Computed values

Task: estimate the HSE06 hybrid DFT result for BiLiS3 (R-3c, #167).
Answer: theoretical bandgap energy 0.00 eV

Q: What does HSE06 hybrid DFT give for Al2MgO6Sn (P-3m1, #164)?
A: The theoretical bandgap energy is 1.27 eV.

Task: estimate the HSE06@PBE result for ordered Zn0.5Cd0.5S0.5Se0.5 (Pm, #6) (-2% uniaxial strain along [010]).
Answer: theoretical bandgap energy 1.76 eV
Measurements on Zn0.5Cd0.5S0.5Se0.5 (wurtzite, P63mc) find a band gap of 2.43 eV (film, 300 K, optical transmission).

Q: What does WC give for Bi2Ge2SeTe4 (Cm, #8) (+3% biaxial strain in the (001) plane)?
A: The theoretical bandgap energy is 0.00 eV.

Task: estimate the PBE0 result for ScIn3O6 (R3) (+1.6% biaxial strain in the (0001) plane, other dimensions held).
Answer: theoretical bandgap energy 3.98 eV

Task: estimate the HSE06 hybrid DFT result for Al2AsBi2In (Cm, #8).
Answer: theoretical bandgap energy 0.00 eV

Task: estimate the DFT (PBEsol) result for a two-dimensional structure of ordered WS1.5Se0.5.
Answer: theoretical bandgap energy 1.84 eV

Q: What does r2SCAN meta-GGA give for tetragonal AuBr3Cs perovskite (I4/mmm, #139)?
A: The theoretical bandgap energy is 0.68 eV.
Experimentally, it has an optical gap of 1.6 eV (distorted perovskite, optical reflectivity).